Cd1 S2 Sn1 (P4/mmm)
functional: PBEsol
minimum optical phonon frequency ω_min at the Γ point (imaginary modes negative): 51.65 cm-1

MgTe (R3m), at 1 GPa
functional: LDA
mean atomic volume: 31.5 A^3/atom
experimental value: MgTe (P63mc) at ambient pressure: volume = 32.42 Å³/atom (diffraction)